CaIn$_2$Te$_4$ [No. 125] by HSE06 → computed least direct gap 1.32 eV
C28H30O2N8Se8S4 [P-1] by HSE06+D3 → computed least direct gap 2.34 eV, density 2.20 g/cm³, energy above competing phases 304 meV/atom
Mg3Fe13V8O32 [C2/m] by r2SCANh → computed least direct gap 0.91 eV, density 4.88 g/cm³, energy above competing phases 1 meV/atom
AgCuAl$_2$S$_4$ [No. 7] by HSE06 → computed least direct gap 3.00 eV
VSe (vanadium monoselenide) [No. 194] by HSE06 → computed least direct gap 2.94 eV
B1 chromium nitride by HSE06 → computed least direct gap 1.87 eV
beta-gallium(III) selenide by r2SCANh → computed least direct gap 2.21 eV, computed band gap with spin-orbit coupling 2.16 eV, density 4.98 g/cm³, energy above competing phases -22 meV/atom; vs expt.: band gap 2.28 eV (optical absorption edge), band gap 2.04 eV (β, 77 K, indirect, electroabsorption)
LaCr$_7$V$_6$O$_{18}$ [No. 146] by HSE06 → computed least direct gap 2.01 eV, density 5.55 g/cm³
ArSe2 [R-3] by r2SCAN+rVV10 → computed least direct gap 2.04 eV
Ge$_5$Si$_3$O$_{16}$ [No. 65] by r2SCAN → computed least direct gap 3.63 eV
LiTi2N3 [Cmcm] by r2SCAN → computed least direct gap 0.14 eV
ZnBe5N4 [R3m] by HSE06 → computed least direct gap 4.33 eV
MnHfN$_2$ [No. 33] by HSE06 → computed least direct gap 3.22 eV
double perovskite strontium magnesium tungstate [No. 87] by HSE06 → computed least direct gap 4.50 eV, computed band gap with spin-orbit coupling 4.47 eV; vs expt.: optical gap 3.6 eV (onset of absorption, approximate), optical gap 3.6 eV (at room temperature, from the onset of optical absorption)
Be$_2$SiON$_2$ [No. 36] by HSE06 → computed least direct gap 7.67 eV
IrAsS$_3$ [No. 62] by r2SCAN+rVV10 → computed least direct gap 1.39 eV
CoMn$_2$S$_3$ [No. 71] by r2SCAN+rVV10 → computed least direct gap 0.76 eV
CeTaN3 [Pnma] by B3LYP → computed least direct gap 1.55 eV, computed band gap with spin-orbit coupling 1.52 eV, density 9.38 g/cm³, energy above competing phases 102 meV/atom
InSiPS$_2$ [No. 3] by r2SCAN+rVV10 → computed least direct gap 1.44 eV
BaSc$_2$ZrO$_6$ [No. 12] by HSE06 → computed least direct gap 5.64 eV
BeB$_2$O$_4$ [No. 2] by HSE06 → computed least direct gap 9.53 eV
TiSi$_2$N$_4$ [No. 91] by r2SCAN → computed least direct gap 0.78 eV
Ba$_2$BiSbO$_6$ [No. 148] by HSE06 → computed least direct gap 3.98 eV
Li4SeO5 [C2/c] by HSE06 → computed least direct gap 4.93 eV, computed band gap with spin-orbit coupling 4.81 eV